Simulation summary

Compound, Space group, Case, observed, Functional, Result
cubic AgPd4Sn, F-43m, -, -, DFT (PBEsol), volume 16.7 Å³ per atom
Zr2VMnGe2, P-4m2, -, -, DFT-LDA, bulk modulus 167 GPa
C6H18AlCl3N2, Pnma, -, "volume = 10.38 Å³/atom (203 K, diffraction)", HSE06+D3, volume 10.0 Å³ per atom
orthorhombic C4H6I2N2Zn, Cmcm, under 1 GPa, -, r2SCAN+D3(BJ), theoretical smallest direct gap 4.124 eV